Simulation summary

| compound | space group | system | measured | theory | volume [Å³/atom] |
|---|---|---|---|---|---|
| Ti2Rh4Ni2B | I4/mmm | -1% uniaxial strain along [110] | - | r²SCAN | 12.6 |
| ordered Y<sub>3</sub>Ag<sub>2</sub>Al<sub>0.5</sub>Ga<sub>0.5</sub> | C2/m | - | - | GGA-PBEsol | 22.9 |
| AlBNP | C2/m | - | - | rev-vdW-DF2 | 12.8 |
| Heusler MnPd<sub>2</sub>In | - | - | - | SevenNet-l3i5 (machine-learned potential) | 16.5 |
| LaPtSn<sub>2</sub>Si | I4mm | - | - | PET-OMat-S (machine-learned potential) | 23.3 |
| C<sub>8</sub>H<sub>5</sub>ClN<sub>4</sub> | P-1 | - | volume 11.48 Å³/atom (187 K, diffraction) | rVV10 | 11.0 |
| Fe<sub>2</sub>Pt<sub>3</sub>Ni<sub>2</sub> | Cm | - | - | PET-OMat-S (machine-learned potential) | 13.4 |
| Ge<sub>4</sub>Si<sub>5</sub>C<sub>3</sub> | Cm | - | - | GGA-PBEsol | 18.6 |
| C<sub>4</sub>H<sub>5</sub>NO<sub>4</sub>S | P-1 | +2% (100) biaxial strain | unstrained C4H5NO4S (P-1): volume 10.29 Å³/atom (150 K, diffraction) | r²SCAN+D3(BJ) | 10.0 |
| ordered Ga<sub>2</sub>SiTe<sub>0.5</sub>Se<sub>0.5</sub> | I-4 | pressure: 4 GPa | - | HSE | 23.2 |
| Pt<sub>4</sub>CuZn<sub>3</sub> | I4/mmm | +3% (110) biaxial strain | - | PET-OMat-S (machine-learned potential) | 14.9 |
| C<sub>7</sub>H<sub>8</sub>N<sub>2</sub>O<sub>2</sub> | Cc | - | volume 9.56 Å³/atom (150 K, diffraction) | rVV10 | 8.9 |
| TiNbMo<sub>2</sub>O<sub>6</sub> | R3 | pressure: 5 GPa | - | r²SCAN | 10.8 |
| CsAgCdSe<sub>2</sub> | I-4m2 | - | - | SevenNet-0 (machine-learned potential) | 30.9 |
| K2NiF4-type Ca<sub>2</sub>GeO<sub>4</sub> | I4/mmm | +0.5% uniaxial strain parallel to [110] | unstrained Ca2GeO4 (Pnma): volume 14.46 Å³/atom (295 K, diffraction) | r²SCAN | 11.7 |
| UCoP<sub>2</sub> | I4/mmm | - | - | PET-OMat-S (machine-learned potential) | 15.5 |
| C7H16F3NO3S | P-1 | at 2 GPa | C7H16F3NO3S (P-1) at ambient pressure: volume 10.01 Å³/atom (173 K, diffraction) | r²SCAN+D3(BJ) | 8.2 |
| W<sub>2</sub>S<sub>3</sub>I<sub>2</sub>Br<sub>2</sub> | P1 | - | - | r²SCAN+rVV10 | 29.4 |
| ordered Sr<sub>0.25</sub>Ca<sub>0.75</sub>HfSb<sub>2</sub> | R-3m | pressure: 6 GPa | - | PET-MAD-S 1.6 (machine-learned potential) | 25.9 |
| ordered Cd<sub>0.6</sub>Mg<sub>0.4</sub>Se<sub>0.8</sub>Te<sub>0.2</sub> | Imm2 | - | - | r²SCAN+D3(BJ)-ATM+SOC | 28.5 |
| RbCrVCl6 | P-31c | - | - | r²SCAN | 28.1 |
| Cu4SnGeTe6 | Cm | +0.5% uniaxial strain along [010] | - | GGA-PBEsol | 27.2 |
| Al<sub>2</sub>GaP<sub>2</sub>As | Imm2 | - | - | PET-OMat-S (machine-learned potential) | 21.7 |
| HgWO<sub>4</sub> | I4<sub>1</sub>/a | - | HgWO4 (C2/c): volume 13.47 Å³/atom (295 K, diffraction) | MACE-MPA-0 (machine-learned potential) | 13.8 |
| RbRuO<sub>3</sub> | R-3m | - | - | r²SCAN | 15.3 |
| CdTl<sub>4</sub>P<sub>4</sub>Se | R3m | +1.2% uniaxial strain parallel to [1-100] | - | GGA-PBEsol | 27.5 |
| WV<sub>4</sub> | I4/m | +1% (001) biaxial strain | - | r²SCAN | 14.0 |
| ordered Ba<sub>0.25</sub>Sr<sub>0.75</sub>ZrO<sub>3</sub> | P-42m | -0.5% (001) biaxial strain | - | rigid-ion Morse (force field) | 14.2 |
| AgZnInSe<sub>3</sub> | Cm | - | - | MACE-MPA-0+D3(BJ) (machine-learned potential) | 26.0 |
| titanite-type CaGe<sub>2</sub>O<sub>5</sub> | C2/c | pressure: 8 GPa | CaGe2O5 (P1) at ambient pressure: volume 11.28 Å³/atom (diffraction) | rigid-ion Morse (force field) | 11.2 |
| SbCl<sub>5</sub> | P6<sub>3</sub>/mmc | - | volume 32.43 Å³/atom (diffraction) | MACE-MPA-0+D3(BJ) (machine-learned potential) | 30.8 |
| Rb<sub>2</sub>OsRuF<sub>12</sub> | C2 | - | - | SevenNet-0 (machine-learned potential) | 21.7 |